First-principles data

[r2SCAN meta-GGA] CrP in Fm-3m: average DOS within approximately ±0.2 eV of the Fermi level = 0.342 states/eV per atom, average band velocity magnitude at E_F = 6.168 10⁵ m/s, spin polarization ratio near the Fermi energy = 70.29 %, maximum local spin moment = 2.890 μ_B
[DFT (PBE)] rhombohedral Nb₂CSi in R3̄m, No. 166, at 5 GPa: a = 3.154 Å, unit cell dimension c = 19.37 Å, density = 6.747 g/cm3, mean nearest-neighbour distance = 2.313 Å, d_min(Si–first shell) = 2.736 Å, maximum first-shell Si–neighbour separation r_max = 2.736 Å
[DFT (PBEsol)] tetragonal NaCsSe in P4/nmm, No. 129: density = 3.519 g/cm3, mean nearest-neighbour distance = 2.983 Å, a = 5.101 Å, unit cell dimension c = 8.517 Å, ⟨d_NN⟩ (Cs site, 4-fold coordination) = 3.444 Å; vs experimental value: a = 4.99, c = 8.087 Å (diffraction)
[DFT (PBEsol)] tetragonal TaTiRu₂ in P4/mmm, No. 123, -1.5% biaxial strain in the (100) plane: mean atomic volume = 14.6 Å^3/atom
[DFT (PBE)] ZrSSe, isolated sheet: electron affinity = 5.36 eV
[DFT (PBEsol)] trigonal GaAlN₂ in P3m1, No. 156, -0.8% biaxial strain in the (0001) plane: calculated minimum vertical band gap = 2.599 eV
[PBE+U] hexagonal EuZnGe in P6₃/mmc, No. 194: formation enthalpy = -0.53 eV/atom
[AM05] orthorhombic Cd₄S₃Se in Amm2, No. 38, -1.5% uniaxial strain along [010]: mean atomic volume = 25.4 Å^3/atom